Simulation summary

Experimentally, unstrained TiNi2Ga (Fm-3m) has a volume of 12.71 Å³/atom (diffraction). TiNi2Ga [P4/mmm] (-1.6% isotropic strain within the (001) plane) was studied in PBEsol, where its volume equals 12.5 Å³ per atom.
InAlSe2 [I-42d] (0.5 GPa) was studied in PBEsol0, where its calculated smallest direct gap equals 2.834 eV.
LaBi4ScO9 [Cm] was studied in MACE-MPA-0 (machine-learned potential), where its formation energy equals -2.05 eV per atom.
Within DSH, Zn4Si3GeO12 [P-1] (7.5 GPa) is found to have a calculated band gap of 6.88 eV.
Measurements on C4H14Cl2CoN2O6 (P21/c) find a volume of 10.00 Å³/atom (120 K, diffraction). Within PET-OMat-S (machine-learned potential), C4H14Cl2CoN2O6 [P21/c] is found to have a volume of 10.9 Å³ per atom.
Ga8Se5S3 [P3m1] was studied in LDA, where its calculated band gap equals 0.93 eV.
Within r2SCAN, CrRh3 [Pm-3m] (+1% biaxial strain in the (001) plane) is found to have a net magnetic moment of 0.44 μB per atom.
Within HSE06, Sr2PI [R-3m] is found to have a bulk modulus of 30 GPa.
Within HSE06+D3, silane (SiH4) [I-43m] (1 GPa) is found to have a calculated smallest direct gap of 7.962 eV and a hole mass (harmonic mean over directions) of 1.069 m_e.
Within B3PW91, InGa3P2Sb2 [Cmm2] (+3% strain along the [100] axis, no transverse cell relaxation) is found to have a calculated band gap of 0.79 eV.
In the lab, TiPt3 (Pm-3m) shows a volume of 14.80 Å³/atom (diffraction). L12 TiPt3 [Pm-3m] was studied in HSE06, where its volume equals 14.9 Å³ per atom.
MoWZr2S8 [P3m1] was studied in GFN1-xTB (tight binding) (remark: doubtful: it relaxed to a cell whose proportions differ from the given one's by over 8%), where its volume equals 19.2 Å³ per atom.
Ca5Ga4Sn [P4/mmm] was studied in r2SCAN+rVV10, where its formation energy equals -0.52 eV per atom.
Cs2BaCdAs2 [C2] was studied in MS1 (remark: doubtful: it includes the strain energy of another functional's geometry), where its energy relative to the P-4m2 order equals -2.250 meV/atom.
Within PBEsol, FeNiSb [P-62m] (remark: not the ground state) is found to have a formation energy of 0.09 eV per atom.
MnPt7 [I4/mmm] (uniaxial strain ε = +1.5% along [110]) was studied in PBEsol, where its density of states within about 0.2 eV of the Fermi level equals 1.140 states/eV per atom, its spin polarisation near the Fermi level equals 23.27 %, its largest spin moment on one atom equals 3.641 μB, its energy relative to the unstrained cell equals 2.428 meV/atom and its uniaxial stress, positive in tension equals 3.471 GPa.
Within MACE-MPA-0 (machine-learned potential), BaOsGeO6 [P-31c] is found to have a formation energy of -1.87 eV per atom.
Within PBEsol, SrCuSe2 [P4/mmm] is found to have a lowest optical phonon at the zone centre (negative if imaginary) of 12.22 cm⁻¹.
Within r2SCAN, Ti5CrMn6 [Immm] (uniaxial strain ε = +1.5% along [010]) is found to have a volume of 12.7 Å³ per atom.
CrCu3 [I4/mmm] was studied in r2SCAN, where its Poisson's ratio (Hill average) equals 0.317, its longitudinal speed of sound in a polycrystal equals 5.157 km/s, its transverse speed of sound in a polycrystal equals 2.667 km/s and its elastic Debye temperature equals 384.5 K.
Within PET-OMAD-S (machine-learned potential), Cd4SnSTe4 [R-3m] is found to have an elastic constant C44 of 28.27 GPa, a Poisson's ratio (Hill average) of 0.317, a longitudinal speed of sound in a polycrystal of 3.467 km/s, a transverse speed of sound in a polycrystal of 1.793 km/s and an elastic Debye temperature of 201.6 K.
Within r2SCAN-L, YPd2Al [P63/mmc] (+1% isotropic strain within the (0001) plane) is found to have a volume of 19.0 Å³ per atom.
Experimentally, unstrained Mg2PN3 (Cmc21) has a band gap of 5.0 eV (powder, diffuse reflectance). wurtzite-derived Mg2PN3 (uniaxial strain ε = +2.4% along [010]) was studied in r2SCAN, where its calculated band gap equals 4.21 eV.
Experimentally, NbCo2Al (Fm-3m) has a saturation moment per atom of 0.3375 μB. Heusler NbCo2Al [Fm-3m] (120° spin spiral) was studied in LDA, where its net magnetic moment equals 0.00 μB per atom.
Within TASK, InAl3As4 [Cmmm] is found to have a density of states within about 0.4 eV of the Fermi level of 0.321 states/eV per atom.
RbKZnSe [F-43m] (at the lattice parameters of RbKZnTe) was studied in r2SCAN, where its shear modulus (Hill average) equals 5.17 GPa, its Young's modulus (Hill average) equals 13.05 GPa, its elastic constant C11 equals 18.28 GPa, its elastic constant C12 equals 4.59 GPa and its elastic constant C44 equals 4.28 GPa.
In experiments on RuSn2 (I4/mcm), a = 6.389, c = 5.693 Å (diffraction). RuSn2 [I4/mcm] was studied in r2SCAN, where its lattice constant a equals 6.379 Å, its lattice constant c equals 5.771 Å, its density equals 9.572 g/cm³ and its mean distance to the nearest neighbour equals 2.790 Å.
In3GaSe4 [P3m1] (uniaxial strain ε = -2.4% along [11-20]) was studied in r2SCAN+D3(BJ), where its mean transverse strain equals 0.617 %.
BaAl2Ga2O7 [P63/m] (6 GPa) was studied in r2SCAN+rVV10+SOC, where its hole mass (harmonic mean over directions) equals 2.159 m_e.
Within r2SCAN, ZrTi3B2 [P-1] (+1.5% isotropic strain within the (100) plane) is found to have a lattice constant a of 5.515 Å, a lattice constant b of 5.610 Å, a lattice constant c of 6.319 Å, a density of 4.960 g/cm³, a mean distance to the nearest neighbour of 2.196 Å and a shortest distance from Zr to its first shell of neighbours of 2.494 Å.
Experimentally, CdSnP2 (I-42d) has an electron mass of 0.036 m_e (chalcopyrite, 300 K). chalcopyrite cadmium tin phosphide was studied in LDA, where its mean electron effective mass equals 0.03 electron masses.
Within HSE06+D3, zinc thiogallate (ZnGa2S4) [P-3m1] (8 GPa) is found to have a mean electron effective mass of 0.42 electron masses.